Experimentally, CoSi (P213) has a highest zone-centre phonon of 420 cm⁻¹ (single crystal, infrared reflectivity). Within AM05, ε-CoSi (remark: without LO-TO splitting) is found to have an ω_max(Γ) of 447 1/cm.
Ru ((0001) plane strained biaxially by +0.5%) was studied in GFN1-xTB (tight binding) (remark: without LO-TO splitting), where its ω_max(Γ) equals 201 1/cm.
CdZnTe2 (R3m) (-0.75% biaxial strain in the (0001) plane) was studied in MACE-MPA-0 (machine-learned potential) (remark: without LO-TO splitting), where its ω_max(Γ) equals 159 1/cm.
tetragonal ScBN2 (No. 123) was studied in PBE (remark: without LO-TO splitting), where its ω_max(Γ) equals 698 1/cm.
Rh2S3 (R-3c) (at 6 GPa) was studied in r²SCAN (remark: without LO-TO splitting), where its ω_max(Γ) equals 448 1/cm.
Within PET-OMat-S (machine-learned potential), B2 TiRh (No. 221) (remark: without LO-TO splitting) is found to have an ω_max(Γ) of 188 1/cm.
Within LDA, tetragonal SnSi2 (No. 119) ((110) plane strained biaxially by +1.6%) (remark: without LO-TO splitting) is found to have an ω_max(Γ) of 442 1/cm.
Within MACE-MPA-0 (machine-learned potential), ZnCdSn2O6 (R3) (remark: without LO-TO splitting) is found to have an ω_max(Γ) of 585 1/cm.
Within EAM (force field), trigonal Co2CuAg (No. 156) (remark: without LO-TO splitting) is found to have an ω_max(Γ) of 285 1/cm.
hexagonal ZrBeSi (No. 194) ((11-20) plane strained biaxially by -2%) was studied in LDA (remark: without LO-TO splitting), where its ω_max(Γ) equals 721 1/cm.
hexagonal ZrN (No. 194) ((10-10) plane strained biaxially by +0.75%) was studied in PBE (remark: without LO-TO splitting), where its ω_max(Γ) equals 602 1/cm.
In the lab, InN (F-43m) shows a highest zone-centre phonon of 457 cm⁻¹ (film, Raman scattering). Within PBEsol, wurtzite InN (P63mc) (remark: without LO-TO splitting) is found to have an ω_max(Γ) of 561 1/cm.